Calculated properties

r2SCAN gives Na2Pd3Sn5 [Pnma] a G of 22 GPa and a Young's modulus of 59 GPa.
HSE06 gives Li2GeO3 [Cmc21] a magnetization M of 0.00 μB/atom.
r²SCAN+rVV10, from the optical spectrum gives Cu5As [Cmmm] a plasma frequency of the Drude term of 6.86 eV.
r²SCAN+rVV10, for the best-conducting or the mean polarisation gives tetragonal Sc4O [I41/amd, No. 141] (remark: above a zero of ε1 at 0.19 eV that is too damped to count) a first plasmon energy Ep (best-conducting or mean polarisation) of 8.84 eV.
r²SCAN+rVV10 predicts that the (201) surface of K3SbSe3 [P213] has a specific surface energy of 0.37 J/m².
r²SCAN+rVV10 predicts that kochkarite (PbBi4Te7) has a lattice thermal conductivity along the a axis at room temperature from the Boltzmann transport equation with r2SCAN of 1.54 W/mK, a b-axis lattice thermal conductivity at room temperature from the Boltzmann transport equation with r2SCAN of 1.54 W/mK, a c-axis phonon thermal conductivity κph at room temperature (Boltzmann transport equation, r²SCAN meta-GGA) of 0.53 W/mK, a phonon mean-free-path at a normalised accumulated thermal conductivity of 0.5 at room temperature (Peierls–Boltzmann equation, r²SCAN) of 19.7 nm, an isotope-pure κph at room temperature, averaged over directions (BTE, r2SCAN) of 1.21 W/mK and a proportion of heat-carrying phonon scattering due to four-phonon interactions in an r2SCAN BTE calculation at room temperature of 8.8 %. In the lab, it shows a thermal conductivity of 1.71 W/(m K) (in the basal plane, 295 K, less the electrons' part, phonon part of the measured thermal conductivity) and a thermal conductivity of 0.52 W/(m K) (along c, 295 K, less the electrons' part, phonon part of the measured thermal conductivity).
HSE06 predicts that rhombohedral Cs2Zr(BO3)2 [R-3m, No. 166] has a calculated bandgap of 5.22 eV.
HSE06 predicts that Al2SiTe [C2/m] has a calculated min. direct gap of 1.34 eV and a calculated band-gap energy (incl. SOC) of 0.64 eV.